With DFT-PBE, we obtain for Cu2ScGaO4 [P-3m1] (at 3 GPa) a computed smallest direct gap of 1.703 eV.
Calculations on wurtzite gallium nitride (+2.4% uniaxial strain along [1-100], other dimensions held) with optB88-vdW yield a computed smallest direct gap of 1.483 eV. When unstrained GaN (P63mc) is measured, the band gap is 3.45 eV (298 K, direct).
Calculations on Zn<sub>7</sub>S<sub>5</sub>Se<sub>2</sub> [I-4m2] (+2.25% shear strain between [001] and [100]) with DFT-PBEsol yield a computed smallest direct gap of 1.681 eV.
Calculations on sodium indate [R-3m] with DFT-PBEsol yield a computed smallest direct gap of 2.067 eV. In the lab, NaInO2 (R-3m) shows an optical gap of 3.85 eV (from a Tauc plot, at an unstated temperature, by diffuse reflectance, on a powder).